DFT results

When BaMgZrTiO6 in F-43m is calculated with DFT-HSE06, the theoretical minimum direct band gap is 2.837 eV. We ran DFT-PBEsol on InGaN2 in P3m1 (+4.5% biaxial strain in the (0001) plane) and found that its theoretical minimum direct band gap is 0.192 eV. As measured, In0.5Ga0.5N (alloy, wurtzite, P63mc) has a band gap of 1.75 eV (film, 295 K, optical absorption). When KNiPS4 in P42/mnm (+2% biaxial strain in the (001) plane) is calculated with HSEsol, the theoretical minimum direct band gap is 2.878 eV. We ran HSE06@PBE on Na2Te in Fm-3m and found that its theoretical minimum direct band gap is 2.718 eV.